TiTaCo6 [P4/mmm], +1.2% uniaxial strain along [100] / RPBE / theoretical band gap Eg: 0.0 eV
PdSeS [P2_1/c] / PBEsol / theoretical band gap Eg: 0.0 eV; vs expt.: PdSeS (PdS2 type): band gap 0.65 eV
BaBPF10 [P-62m], +1.5% (0001) biaxial strain / PBE0@PBE / theoretical band gap Eg: 10.4 eV
GaIn2N3 [Cmcm] / HSE06 / theoretical band gap Eg: 1.2 eV
PtCoPd [P3m1] / WC / theoretical band gap Eg: 0.0 eV
W3Ta5 [P2/m], +4.5% shear strain between [001] and [010] / PBE / theoretical band gap Eg: 0.0 eV
SnBi2Te4 [I-4m2], +1% strain applied along the [001] axis / HSEsol / theoretical band gap Eg: 0.0 eV
HgCdSeTe [Pmm2] / HSE06 / theoretical band gap Eg: 0.5 eV
Sr2HfZrO6 [P4/mmm], at p = 6 GPa / PBEsol / theoretical band gap Eg: 3.5 eV
CsBiTi2O6 [P4/mmm] / HSE03 (remark: doubtful) / theoretical band gap Eg: 2.6 eV
YSc3In2N6 [Cm] / WC / theoretical band gap Eg: 0.9 eV
RuNiSi2 [P21], +1% uniaxial strain along [010] / rev-vdW-DF2 / theoretical band gap Eg: 0.0 eV
8H-ZnS / HSE03 / theoretical band gap Eg: 3.0 eV; vs expt.: band gap 3.83 eV (8H)
cubic perovskite CsHgF3 [Pm-3m] / GLLB-SC / theoretical band gap Eg: 2.6 eV
Ti2S3Se, 2D slab / rSCAN / theoretical band gap Eg: 0.0 eV
CdZn4S5 [I-4m2] / r2SCAN / theoretical band gap Eg: 2.2 eV; vs expt.: CdZn4S5 (alloy, F-43m): band gap 3.25 eV (film, 190 nm, optical absorption)
Ge2ZrTiO6 [R3m], +2.4% uniaxial strain along [0001], other dimensions held / HSE06 / theoretical band gap Eg: 3.5 eV
LuDyFe4 [F-43m], +1.2% biaxial strain in the (001) plane / SCAN / theoretical band gap Eg: 0.0 eV
CdO [Fm-3m], at 4 GPa / PBEsol / theoretical band gap Eg: 0.0 eV; vs expt.: CdO (Fm-3m) at ambient pressure: optical gap 2.5 eV
CrB4 [Immm], +1% (010) biaxial strain / PBEsol / theoretical band gap Eg: 0.0 eV
WSe2, 2D slab / HSE06 / theoretical band gap Eg: 2.0 eV
BiSbTe2 [P3m1], -2.4% biaxial strain in the (0001) plane / r2SCANh (remark: doubtful: the gap is so narrow that the bands may be crossed or inverted) / theoretical band gap Eg: 0.1 eV
SrZrO3 [Cmcm] / PBE0@PBE / theoretical band gap Eg: 6.1 eV
GaBAsSb [Pmm2], on the lattice of InBAsSb / LDA / theoretical band gap Eg: 0.0 eV
Cu2O [Pn-3m], +1.5% uniaxial strain along [001] / GW (G0W0 from PBE) / theoretical band gap Eg: 1.3 eV; vs expt.: unstrained Cu2O (Pn-3m): band gap 2.17 eV (0 K, direct)
WMo3Te8 [Pmm2] / HSE06@PBE / theoretical band gap Eg: 1.1 eV
ScZnAlC2 [P-4m2] / PBE0 / theoretical band gap Eg: 2.2 eV
SrCaPI [Pmm2], at p = 1.5 GPa / GW (G0W0 from PBEsol) / theoretical band gap Eg: 1.8 eV
Pb3Cd3S2Se4 [P4mm], +1.6% biaxial strain in the (110) plane / PBE / theoretical band gap Eg: 0.0 eV
InGaAl2Sb4 [Cm] / r2SCAN / theoretical band gap Eg: 0.7 eV
Hf3ZrSe8 [C2/m], +1% biaxial strain in the (100) plane / HSE06 / theoretical band gap Eg: 1.1 eV
Pb2BiTaO6 [Amm2], +1.6% biaxial strain in the (001) plane / PBE / theoretical band gap Eg: 1.9 eV